First-principles data

ordered In0.5Al0.5N in R3m, no. 160, -3% (0001) biaxial strain by r2SCAN+rVV10 -> effective mass of electrons 0.17 m₀
cubic Li2S, P = 1.5 GPa by PET-OMAD-S (machine-learned potential) -> mean phonon thermal conductivity κph at a temperature of 300 K 15.11 W m⁻¹ K⁻¹, mean κ_lat of the monoisotopic crystal at room temperature 15.79 W m⁻¹ K⁻¹
CaC2-type LuC2 by PBEsol -> basal-plane resistivity scaling figure of merit (ρ0λ) 10.82 10⁻¹⁶ Ω m², c-axis resistivity–mean free path product 7.810 10⁻¹⁶ Ω m²
RbO3Cl in R3m, no. 160 by SevenNet-l3i5+D3(BJ) (machine-learned potential) -> average volume per atom 17.8 Å³/atom [observed: volume = 17.51 Å³/atom (diffraction)]
InAlPAs in Pmm2 by r2SCAN+D4 -> directionally averaged hole effective mass (harmonic mean) 0.230 m₀
NbW in Pm-3m, no. 221 by PBEsol -> average volume per atom 16.5 Å³/atom
MgBeSe2 in P3m1 by PBEsol -> formation energy -0.90 eV per atom
ZnO in F-43m, -2% biaxial strain in the (001) plane by GW (G₀W₀@PBE) -> computed Eg^dir 1.787 eV [observed: unstrained ZnO (zinc blende, F-43m): band gap = 3.27 eV]
ordered Ga0.5In0.5As in P-4m2, no. 115 by LDA -> computed band gap 0.00 eV [observed: Ga0.5In0.5As (alloy, F-43m): band gap = 0.72 eV (polycrystal, 300 K, direct, n = 5e16 to 2.5e18 cm-3, photoconductivity)]
LiBeP in P4/nmm, no. 129 by PBEsol -> GH 45.48 GPa, Hill-averaged Young's modulus 110.5 GPa, elastic constant C11 180.3 GPa, elastic constant C12 7.33 GPa, elastic constant C13 24.14 GPa
TaV2 Laves phase in Fd-3m, no. 227, +3% (001) biaxial strain, out-of-plane dimension fixed by LDA -> near-Fermi-level density of states (DOS, window half-width ≈ 0.2 eV) 1.307 states/eV per atom, energy relative to the unstrained structure 34.93 meV per atom, mean in-plane stress (negative in compression) 12.50 GPa
Rb2IF in P4/mmm, no. 123 by PBEsol -> crystal density 3.333 g cm⁻³, average nearest-neighbour interatomic distance 3.403 angstrom, mean I–neighbor distance (6 nearest neighbors) 3.404 angstrom, mean F–neighbor distance (6 nearest neighbors) 3.404 angstrom
fluorite-type CoSi2, P = 20 GPa by PBEsol -> near-Fermi-level density of states (DOS, window half-width ≈ 0.2 eV) 0.307 states/eV per atom, average electron speed at the Fermi level 8.005 10⁵ m/s, intraband plasma frequency ωp (isotropic average) 6.822 eV, product of resistivity and electron mean free path, averaged over directions 8.770 10⁻¹⁶ Ω m² [observed: CoSi2 (Fm-3m) at ambient pressure: plasma energy = 5.8 eV (optical)]
CdSnS2 in P-6m2, no. 187 by PBEsol -> near-Fermi-level density of states (DOS, window half-width ≈ 0.2 eV) 0.115 states/eV per atom, GH 9.88 GPa, Hill-averaged Young's modulus 27.93 GPa, ν_VRH 0.414
TaNb2 in Fd-3m, no. 227 by WC -> formation energy 0.15 eV per atom
rhombohedral Al4C3 in R-3m, +1.5% uniaxial strain along [0001] by PBEsol -> average Poisson strain -0.170 %